DFT results

As measured, Sb (Pm-3m) has a volume of 31.55 Å³/atom (diffraction). At the PET-OMat-S (machine-learned potential) level, simple cubic antimony shows a mean atomic volume of 30 Å³ per atom.
According to r²SCAN, Ag4STe (R-3m) has a mean atomic volume of 22 Å³ per atom.
According to GGA-PBE, ordered CoPdSi0.5Ge0.5 (Pm, monoclinic) has a mean atomic volume of 13 Å³ per atom.
According to MACE-MPA-0 (machine-learned potential), TlBiSSe (C2/m) has a mean atomic volume of 30 Å³ per atom.
According to Stillinger-Weber (force field), Cd4Hg2SSe5 (P3m1) (+1.6% biaxial strain in the (11-20) plane) has a mean atomic volume of 28 Å³ per atom.
Measurements on unstrained Ba2BiO6Sb (Fm-3m) find a volume of 15.79 Å³/atom (diffraction). According to r²SCAN, Ba2BiO6Sb (Fm-3m, cubic) (biaxially strained by +1.2% in the (001) plane) has a mean atomic volume of 16 Å³ per atom.
According to MACE-MPA-0 (machine-learned potential), GeIrPt3Si3 (Pm, monoclinic) has a mean atomic volume of 15 Å³ per atom.
According to GGA-PBEsol, CaCu2SiTe4 (I-42m, tetragonal) has a mean atomic volume of 29 Å³ per atom.
According to rigid-ion Morse (force field), Ca3MnO4 (C2/m, monoclinic) (biaxially strained by +0.5% in the (010) plane) has a mean atomic volume of 13 Å³ per atom.
At the GGA-PBEsol level, ordered Rb0.5Li0.5TaO3 (Fm-3m, cubic) shows a mean atomic volume of 13 Å³ per atom.
At the GGA-PBEsol level, Ba2O6TiV (P4/mmm, tetragonal) shows a mean atomic volume of 12 Å³ per atom.
At the GGA-PBEsol level, ordered ZnSe0.5Te0.5 (Pmn21, orthorhombic) (Pm-type order, 50% pairs of dissimilar atoms) shows a mean atomic volume of 25 Å³ per atom.
At the optB88-vdW level, PdIn3 (I4/mmm) shows a mean atomic volume of 22 Å³ per atom.
At the vdW-DF2 level, ordered Nb0.5Ta0.5Se0.5Te1.5 (P3m1, trigonal) shows a mean atomic volume of 30 Å³ per atom.
Experimentally, unstrained Al2Ti (Cmmm) has a volume of 16.09 Å³/atom (diffraction). At the EAM (force field) level, Al2Ti (Cmmm, orthorhombic) (biaxially strained by -2.4% in the (001) plane) shows a mean atomic volume of 16 Å³ per atom.
Experiment gives Cu (Fm-3m) a volume of 11.81 Å³/atom (diffraction). At the GGA-PBEsol level, fcc copper shows a mean atomic volume of 11 Å³ per atom.
At the PBE+D3(BJ) level, ordered Hf0.5Zr0.5S2 (P-3m1, trigonal) (biaxially strained by +1.2% in the (0001) plane) shows a mean atomic volume of 22 Å³ per atom.
Experiment gives unstrained NiO (Fm-3m) a volume of 9.11 Å³/atom (diffraction). According to rigid-ion Morse (force field), NiO (nickel(II) oxide) (R-3m, rhombohedral) (ε_[11-20] = +1%, uniaxial) has a mean atomic volume of 9 Å³ per atom.
At the PBE+D3(BJ) level, S4WZr (P-6m2, hexagonal) shows a mean atomic volume of 19 Å³ per atom.
According to GGA-PBEsol, AgCuIn (P3m1, trigonal) has a mean atomic volume of 17 Å³ per atom.
At the revPBE level, ordered Sc0.5Al0.5N (P4/mmm, tetragonal) (biaxially strained by -2.4% in the (100) plane) shows a mean atomic volume of 10 Å³ per atom.
According to EAM (force field), Al5CoNi4 (P4/mmm, tetragonal) (ε_[100] = +1%, uniaxial) has a mean atomic volume of 11 Å³ per atom.
At the GGA-PBE level, ordered Mg0.2Cd0.4Zn0.4Te (C2/m, monoclinic) shows a mean atomic volume of 27 Å³ per atom.
At the GGA-PBE level, AsGaPTl (Pmm2, orthorhombic) shows a mean atomic volume of 26 Å³ per atom.